Computed values

| Crystal | Space group | System | experimental value | Method | Remark | V/N [A^3/atom] |
|---|---|---|---|---|---|---|
| SrBi2O6 | P-31m | - | volume = 15.77 Å³/atom (diffraction) | SG4 | - | 16 |
| Sc2Pt2Ni2ZnIn | P-4m2 | - | - | MACE-MPA-0 (machine-learned potential) | - | 16 |
| NaSrP | F-43m | - | - | DFT (PBEsol) | - | 28 |
| LiYBr4 | C2/m | - | - | PET-MAD-S 1.6+D3(BJ) (machine-learned potential) | - | 29 |
| CoNiTe2O2 | P4mm | -1.2% biaxial strain in the (001) plane | - | r2SCAN meta-GGA | doubtful | 18 |
| K2PbSe2O8 | R-3m | (11-20) biaxial strain, ε = -1.6% | - | r2SCAN meta-GGA | - | 15 |
| TiNbNi | Fmmm | - | - | SevenNet-l3i5 (machine-learned potential) | - | 15 |
| Mg2STe | P3m1 | -3% axial strain in the [0001] direction | - | r2SCAN meta-GGA | - | 28 |
| Cu3AsSe3S | R3m | P = 1 GPa | - | DFT (PBEsol) | - | 20 |
| ZnAl2Se4 | P-42m | - | ZnAl2Se4 (I-4): volume = 23.58 Å³/atom (diffraction) | r2SCAN meta-GGA | - | 24 |
| Ti2NbSi3 | P-6m2 | - | - | r2SCAN meta-GGA | - | 15 |
| GaAlS2Se | Cm | +2.4% uniaxial strain along [010] | - | DFT-LDA | - | 22 |